DFT results

magnesium oxide by optB88-vdW -> incompressibility 157 GPa [experiment: bulk modulus = 163 GPa (300 K, adiabatic)]
BaIrO3 (space group Pm-3m) by r2SCAN+rVV10 -> volume per atom 12.9 Å^3/atom [experiment: volume = 13.79 Å³/atom (diffraction)]
gamma-cesium lead iodide, on the r2SCAN+rVV10 structure by CAM-B3LYP -> calculated smallest valence-to-conduction band separation at the same k-point 4.68 eV
B2 HfCo (space group Pm3̄m, No. 221) by B3LYP -> net spin moment 0.49 μ_B/atom